Computed values

| Formula | Space group | System | Theory | Result | observed |
|---|---|---|---|---|---|
| KYO2 | R-3m, rhombohedral | - | PBEsol | average electron effective mass 0.68 m₀ | - |
| antifluorite Li2Se | Fm-3m, cubic | - | LDA | calculated direct band gap 3.314 eV | - |
| NiAs-type ScTe | P63/mmc, hexagonal | +1.2% strain applied along the [0001] axis | PBEsol | in-plane ρλ product 20.69 10⁻¹⁶ Ω m²; c-axis resistivity–mean free path product 12.34 10⁻¹⁶ Ω m²; E(ε) − E(0) 0.626 meV per atom; uniaxial stress (tension positive) 0.683 GPa | - |
| zinc-blende ZnSe | F-43m, cubic | (111) plane strained biaxially by +2% | Stillinger-Weber (force field) | cell volume per atom 23 Å^3/atom | unstrained ZnSe (F-43m): volume = 22.55 Å³/atom (diffraction) |
| AlBN2 | P-4m2, tetragonal | - | HSE06@PBE | calculated band-gap energy 4.4 eV | - |
| zinc-blende GaAs | - | uniaxially strained by +2.4% along [110], zero transverse strain | HSE06@PBE | calculated direct band gap 0.822 eV | unstrained GaAs (cubic, F-43m): band gap = 1.4 eV (298 K) |
| D022-TiGa3 | I4/mmm | +0.5% biaxial strain in the (001) plane | PBEsol | D(E) averaged from about 0.2 eV below to about 0.2 eV above EF 0.367 states/eV per atom; average band velocity magnitude at EF 5.417 10⁵ m/s; direction-averaged Drude plasma frequency 4.587 eV; ħω_p,ab 4.748 eV; intraband plasma frequency ωp (E ∥ c) 4.248 eV; directionally averaged resistivity–mean free path product 14.35 10⁻¹⁶ Ω m² | - |
| ordered Sc0.5In0.5N | P-4m2, tetragonal | (001) plane strained biaxially by +1% | PBEsol | out-of-plane strain ε⊥ for the (001) orientation -1.513 % | - |
| In2BPAs2 | I-4m2, tetragonal | - | PBEsol | mass density 5.332 g cm⁻³; mean nearest-neighbor separation 2.358 Å; lattice parameter along the a axis 3.874 Å; unit-cell parameter c 17.49 Å; B-site bond length averaged over the 4 nearest neighbours 2.220 Å | - |
| cubic AlP | - | - | PBE | average electron effective mass 0.33 m₀ | - |
| ordered Mg0.75Zn0.25O | P4/mmm, tetragonal | (001) plane strained biaxially by -0.8% | PW91 | calculated direct band gap 3.325 eV | - |
| Ca3PCl3 perovskite | - | - | PET-MAD-S 1.6 (machine-learned potential) | polycrystalline longitudinal elastic wave velocity vl 5.889 km s⁻¹; polycrystalline shear wave velocity 3.557 km s⁻¹; ΘD (elastic) 393.9 K | - |